InSbNi2O6 in R3, biaxial ε_∥ = -2%, (0001) plane
functional: PW91+U
largest on-site spin moment: 1.710 Bohr magnetons
expt.: unstrained InSbNi2O6 (trigonal corundum-related Ni3TeO6 type, R3): ordered moment 1.89 μB (for Ni, 1.7 K, neutron powder diffraction)

MnCr2O4 in F-43m, biaxial ε_∥ = -2%, (001) plane
functional: PBEsol+U
largest on-site spin moment: 4.535 Bohr magnetons

NbMoO5 in Amm2, -0.75% biaxial strain in the (001) plane
functional: GGA-PBE
remark: doubtful
largest on-site spin moment: 0.246 Bohr magnetons

SrFe2P2O8 in R-3
functional: PBE+U
largest on-site spin moment: 3.770 Bohr magnetons

BaSrMn2O6 in P-6m2, spins alternating (0001) planes
functional: r2SCAN meta-GGA
largest on-site spin moment: 2.699 Bohr magnetons
energy relative to the FM-initialized state: -169.6 meV per Mn atom

GdPd3P in P4/nmm
functional: PBE+U
largest on-site spin moment: 6.900 Bohr magnetons

K2PtCl6-type Rb2MoCl6
functional: HSEsol
largest on-site spin moment: 1.785 Bohr magnetons

CoZnVO4 in P4122
functional: r2SCAN meta-GGA
largest on-site spin moment: 2.680 Bohr magnetons

RuNbO4 in Cmmm
functional: GGA-PBEsol
remark: doubtful
largest on-site spin moment: 0.228 Bohr magnetons

LiMoP2O8 in P21/c
functional: r2SCAN meta-GGA
largest on-site spin moment: 0.880 Bohr magnetons

Cs2Ni3HfF12 in R-3m
functional: r2SCAN meta-GGA
largest on-site spin moment: 1.770 Bohr magnetons

Mo3NbO8 in P2/m
functional: GGA-PBE
remark: doubtful
largest on-site spin moment: 1.212 Bohr magnetons